Q: What does PBEsol+SOC give for AuGaTe2 in I-42d?
A: The volume is 29.4 Å³/atom.

Task: estimate the HSE06 result for Nb in Fddd (+1.5% biaxial strain in the (010) plane).
Answer: density of states within about 0.2 eV of the Fermi level 0.897 states/eV per atom, mean Fermi velocity 6.370 10⁵ m/s and mean in-plane stress, positive in tension 3.041 GPa

Task: estimate the PET-MAD-S 1.6 (machine-learned potential) result for Pb7S2SeTe4 in R3m.
Answer: volume 31.8 Å³/atom

Task: estimate the PET-OMAD-S (machine-learned potential) result for Ge13C in I-4m2 (+1% biaxial strain in the (001) plane).
Answer: energy relative to the unstrained cell 1.469 meV/atom and mean in-plane stress, positive in tension 1.125 GPa

Q: What does PBEsol give for TaTi2W3 in P4/mmm?
A: The volume is 15.9 Å³/atom.

Q: What does r2SCAN give for MgNb2Ni3 in P4/mmm (+1.6% biaxial strain in the (001) plane)?
A: The density of states within about 0.2 eV of the Fermi level is 0.765 states/eV per atom, the energy relative to the unstrained cell is 5.157 meV/atom and the mean in-plane stress, positive in tension is 3.353 GPa.

Task: estimate the r²SCAN+SOC result for ScGaAl2N4 in Pmm2.
Answer: computed band gap 3.10 eV

Q: What does LDA give for BaGeN in R-3m?
A: The volume is 23.2 Å³/atom.

Q: What does PET-OMat-S (machine-learned potential) give for Si3GeS4Se4 in P1?
A: The volume is 26.2 Å³/atom.

Task: estimate the SevenNet-0 (machine-learned potential) result for Zn5S2SeTe2 in Cm (-2% biaxial strain in the (001) plane) (remark: without LO-TO splitting).
Answer: highest zone-center phonon frequency 257 cm-1

Task: estimate the r2SCAN result for NaLi2Nb3O6 in Cm.
Answer: volume 10.2 Å³/atom

Q: What does HSE06 give for BeCd2Te3 in Cc?
A: The computed band gap is 2.35 eV.

Task: estimate the PET-OMat-S (machine-learned potential) result for Zr2TiNbGe2 in P-4m2.
Answer: volume 18.5 Å³/atom

Q: What does PBEsol give for YZn3Sb3 in P63/mmc?
A: The computed band gap is 0.00 eV.

Q: What does PET-OMat-S+D3(BJ) (machine-learned potential) give for Sc3InN4 in Pmmm (+2.4% biaxial strain in the (010) plane)?
A: The energy relative to the unstrained cell is 15.37 meV/atom and the mean in-plane stress, positive in tension is 8.313 GPa.

Q: What does PBEsol give for Ba2RuInO6 in Fm-3m (remark: not the ground state)?
A: The volume is 13.6 Å³/atom.
Experiment gives Ba2RuInO6 (P-3m1) a volume of 14.34 Å³/atom (diffraction).